Simulation summary

ordered In0.25Al0.75P0.5As0.5 [P3m1, No. 156] was studied in r²SCAN+D3(BJ), where its volume equals 22.7 Å³/atom.
ZnGeO2 [Pnma, No. 62] was studied in DFT-LDA, where its volume equals 14.5 Å³/atom.
Within r²SCAN, ordered Na0.5Li0.5Te0.25Se0.75 [P3m1, No. 156] is found to have a volume of 23.9 Å³/atom.
Within GGA-PBE, Ir2Cu3Al3 [P-6m2] (at 2 GPa) is found to have a volume of 14.6 Å³/atom.
ordered Ga0.25Al0.75As [R3m, No. 160] was studied in GFN1-xTB (tight binding), where its volume equals 22.3 Å³/atom.
HgPb2 [I4/mcm] was studied in SevenNet-l3i5 (machine-learned potential), where its volume equals 30.2 Å³/atom.
As measured, unstrained TiO2 (P42/mnm) has a volume of 10.39 Å³/atom (300 K, diffraction). Within GFN1-xTB (tight binding), rutile titanium dioxide (+2% uniaxial strain along [100]) is found to have a volume of 9.3 Å³/atom.
SrNa4Te2F2 [P4/mmm, No. 123] was studied in PET-MAD-S 1.6+D3(BJ) (machine-learned potential), where its volume equals 29.7 Å³/atom.
Ge2In2STe4 [Cm, No. 8] was studied in MACE-MPA-0 (machine-learned potential), where its volume equals 30.8 Å³/atom.
As measured, NbSe2 (R3m) has a volume of 21.62 Å³/atom (diffraction). 3R-niobium diselenide [R3m, No. 160] was studied in PBE+D3(BJ), where its volume equals 21.0 Å³/atom.
MoTiS4 [Pm, No. 6] was studied in PBE+D3(BJ), where its volume equals 17.3 Å³/atom.
Within GGA-PBEsol, WSnO5 [Amm2, No. 38] is found to have a volume of 14.0 Å³/atom.
Experiment gives LaPO4 (P21/c) a volume of 12.74 Å³/atom (diffraction). lanthanum phosphate [Cmcm, No. 63] was studied in DFT-LDA, where its volume equals 11.2 Å³/atom.
In the lab, In2Te3 (F-43m) shows a volume of 35.18 Å³/atom (diffraction). Within GGA-PBE, indium(III) telluride [Imm2, No. 44] is found to have a volume of 38.2 Å³/atom.
Within PET-OMAD-S+D3(BJ) (machine-learned potential), TiHf2S3Se3 [P3m1, No. 156] is found to have a volume of 20.2 Å³/atom.
ordered Sc0.75In0.25N [Pmmm, No. 47] was studied in MACE-MPA-0 (machine-learned potential), where its volume equals 11.8 Å³/atom.
Within DFT-LDA, In4Sb3P [P-43m] is found to have a volume of 31.6 Å³/atom.
Within GGA-PBE, ordered Cd0.8Hg0.2S [I-4m2, No. 119] is found to have a volume of 26.3 Å³/atom.
Measurements on Ni2Ga3 (P-3m1) find a volume of 13.89 Å³/atom (diffraction). Within revPBE, Ni2Ga3 [P-3m1] is found to have a volume of 14.6 Å³/atom.
Within rigid-ion Morse (force field), GeSi3O8 [Fmm2] (at 3 GPa) is found to have a volume of 18.1 Å³/atom.
Within MACE-MPA-0+D3(BJ) (machine-learned potential), magnesium metastannate [P4mm, No. 99] is found to have a volume of 13.6 Å³/atom.
Within GGA-PBEsol, Ag9Ni [P-6m2, No. 187] is found to have a volume of 16.1 Å³/atom.
ordered Ga0.125Al0.875P [Pm, No. 6] (+1% uniaxial strain along [010]) was studied in GGA-PBEsol, where its volume equals 20.5 Å³/atom.
Within PET-OMat-S (machine-learned potential), PtRu [P-6m2, No. 187] (-1.5% biaxial strain in the (11-20) plane) is found to have a volume of 14.5 Å³/atom.